Calculated properties

Sr2OIBr (Ima2, No. 46), +0.75% biaxial strain in the (100) plane | vdW-DF-cx | energy difference ΔE with respect to the unstrained lattice: 0.618 meV atom⁻¹ | mean in-plane stress (negative in compression): 0.431 GPa
ordered CdS0.25Se0.25Te0.5 (P-42m, No. 111) | DFT (LDA) | V/N: 29.6 A^3/atom
ordered Sc0.4In0.2Al0.4N (R-3m, No. 166), at 12 GPa | hybrid DFT (HSE06) | theoretical lowest direct band-gap energy E_dir: 2.842 eV
ordered In0.2Al0.8P (R3m, No. 160) | PET-OMAD-S (machine-learned potential) | V/N: 21.4 A^3/atom
A15 Nb3Au | DFT-PBEsol | V/N: 17.3 A^3/atom [experiment: volume = 17.73 Å³/atom (diffraction)]
BaPdO3 (P6_3/mmc, No. 194) | DFT (r2SCAN) | V/N: 14.8 A^3/atom
PtO (P42/mmc) | DFT-PBEsol (remark: without LO-TO splitting) | highest optical phonon frequency at Γ: 640 cm^-1 [experiment: highest zone-centre phonon = 657 cm⁻¹ (B1g, highest of Raman-active modes only, Raman scattering)]
chalcopyrite CdGeP2, -3% biaxial strain in the (110) plane, other dimensions held | DFT-PBEsol | energy difference ΔE with respect to the unstrained lattice: 23.06 meV atom⁻¹ | mean in-plane stress (negative in compression): -5.923 GPa
TiAuGa (F-43m) | hybrid DFT (HSE06) | theoretical band gap E_g: 0.97 eV
stannite Cu2HgSiTe4 (I-42m, No. 121), -0.8% uniaxial strain along [100] | evGW0@r2SCAN | theoretical band gap E_g: 0.50 eV
CaNiC (P4_2/mmc, No. 131) | BLYP | V/N: 16.4 A^3/atom
BaSrSe2O6 (R-3) | DFT-PBEsol | c13: 38.72 GPa | c33: 43.55 GPa | c44: 22.44 GPa | ν_H: 0.315 | longitudinal sound velocity v_l (polycrystalline): 4.133 km/s | v_t (polycrystal): 2.148 km/s
ScAlN2 (P-4m2), -1% biaxial strain in the (001) plane | DFT (r2SCAN) | strain along the (001) plane normal: 1.180 %
LaLuTa2O8 (C2, No. 5) | DFT-PBEsol | lowest Γ-point phonon frequency excluding acoustic modes (imaginary reported as negative): 97.26 cm^-1
stannite Cu2HgSnSe4 (I-42m), +0.5% uniaxial strain along [110] | DFT-PBEsol (remark: without LO-TO splitting) | highest optical phonon frequency at Γ: 223 cm^-1
wakefieldite (YVO4) | DFT (r2SCAN) | cell length a: 7.131 Å | length of lattice vector c: 6.296 Å | density: 4.229 g cm⁻³ | mean nearest-neighbour (NN) spacing: 1.810 Å | average bond length from V to its 4 closest atoms: 1.711 Å [experiment: a = 7.105, c = 6.29 Å (wakefieldite), density = 4.22 g/cm³ (298 K)]
NaLuPo2 (R-3m, No. 166), +2.4% uniaxial strain along [11-20] | DFT-PBEsol (remark: doubtful) | total (electronic + ionic) dielectric constant: 18.5
Ba4AsCl5 (Immm) | hybrid DFT (HSE06) | theoretical band gap E_g: 2.29 eV
Si3C (P-3m1), +1% uniaxial strain along [11-20] | DFT (r2SCAN) | V/N: 14.8 A^3/atom
Hf2Zr4B3C (C2) | DFT-PBEsol | E_f: -0.48 eV/atom
PtSe (R3m, No. 160) | DFT (r2SCAN) | V/N: 19.3 A^3/atom
ordered In0.6Al0.4P0.4As0.6 (R3m, No. 160) | GAM | V/N: 26.2 A^3/atom
Ba3SSe2 (C2/c), on the lattice of Pb3SSe2 | DFT-PBEsol | mean nearest-neighbour (NN) spacing: 2.991 Å | ⟨d_NN⟩ (Ba site, 6-fold coordination): 3.020 Å
Ti3TaSn2 (P-3m1, No. 164) | r2SCAN+SOC | average DOS within approximately ±0.2 eV of the Fermi level: 0.702 states/eV per atom
ZrSn3Se8 (R-3m, No. 166) | rVV10 | bulk modulus K: 35 GPa
ZrTa2C (Cmmm), -1% biaxial strain in the (001) plane | PET-OMat-S (machine-learned potential) | energy difference ΔE with respect to the unstrained lattice: 4.389 meV atom⁻¹ | mean in-plane stress (negative in compression): -4.281 GPa
BaO2 (Cmcm, No. 63) | r2SCAN0 | theoretical band gap E_g: 5.04 eV
Zr4Zn3In (P4/mmm, No. 123) | BEEF-vdW | E_f: -0.25 eV/atom
BaIn4GeSi2 (P4/mmm, No. 123) | PET-OMat-S (machine-learned potential) (remark: doubtful: it relaxed to a cell whose proportions differ from the given one's by over 8%) | c44: 5.61 GPa | ν_H: 0.405
Ba2SnO4 (Pbam, No. 55), on the lattice of Ba2PtO4 | hybrid DFT (HSE06) | mean nearest-neighbour (NN) spacing: 2.220 Å | ⟨d_NN⟩ (Sn site, 6-fold coordination): 2.121 Å
MoCuAl4 (I4/mmm) | DFT-PBEsol | lowest Γ-point phonon frequency excluding acoustic modes (imaginary reported as negative): 48.34 cm^-1 | phonon-limited basal-plane resistivity at 300 K: 10.88 uOhm cm | ρ_ph(300 K) along c: 10.31 uOhm cm | EPC constant λ: 0.184 | electron mean free path (EMFP) at 300 K: 24.02 nm
Hf4InC2As (P-6m2, No. 187) | DFT (r2SCAN) | V/N: 16.7 A^3/atom